Simulation summary

Compound; Method; Remark; Result; measured
orthorhombic Pb3O4(100) on a tetragonal BaTiO3(110) substrate; r2SCAN+rVV10; -; "work of separation 1.04 J/m²; shortest distance across 2.01 Å; interface dipole 0.0854 eV"; -
InxGa1−xAs (x = 0.3125)–Al0.125Ga0.875As0.6875Sb0.3125 heterointerface on GaAs(001); HSE06 + SOC; -; "electron barrier from the first layer into the second 0.461 eV; hole barrier from the first layer into the second -0.284 eV; computed first layer's gap 0.878 eV; computed second layer's gap 1.06 eV"; -
hexagonal nickel(II) telluride; r2SCAN+rVV10; -; volume 18.0 Å³/atom; volume = 18.15 Å³/atom (diffraction)
P-6m2 NbN(10-10) on Amm2 KNbO3(100), fit 2; r2SCAN+rVV10 with HSE06 band edges; this method failed a lab check: a barrier's change between two metals on one substrate; "electron barrier -0.0417 eV; hole barrier 3.33 eV"; -
ZrO2–Al3Ni interface; r2SCAN; a learned potential made the glass; "work function of the parted electrode 4.13 eV; unrelaxed work of separation 1.83 J/m²"; -
AlxGa1−xN (x = 0.4375)–InxAl1−xN (x = 0.125) heterointerface on GaN(0001); HSE06 + SOC; this method failed a lab check: barrier for holes; hole barrier from the first layer into the second 0.200 eV; -
vertical GaGeTe/HfS2 heterostructure of monolayers; r2SCAN+rVV10; -; "binding energy 13.6 meV/Å²; spacing 3.57 Å; interface dipole -0.171 eV"; -
cubic PbTiO3(100) covered by face-centered cubic Pd(100); r2SCAN+rVV10 with HSE06 band edges; this method failed a lab check: a barrier's change between two metals on one substrate; "electron barrier 0.753 eV; hole barrier 1.95 eV"; -
tetragonal MoO2(101) on an orthorhombic CaNb2O4(010) substrate; r2SCAN+rVV10; this method failed a lab check: work of separation; work of separation 1.28 J/m²; -
P63/mmc Ti(0001) on P21 Te2O5(001); r2SCAN+rVV10 with HSE06 band edges; this method failed a lab check: a barrier's change between two metals on one substrate; "electron barrier 0.185 eV; hole barrier 3.15 eV"; -
Pnma YFeO3(100) on Pca21 HfO2(110); r2SCAN+rVV10; -; "work of separation 2.42 J/m²; shortest distance across 2.03 Å; interface dipole 0.719 eV"; -
R-3m Ba2NF(10-14) on F-43m ZnSe(100); r2SCAN+rVV10 with HSE06 band edges; -; "valence offset (film less substrate) 1.27 eV; conduction offset (film less substrate) 0.767 eV"; -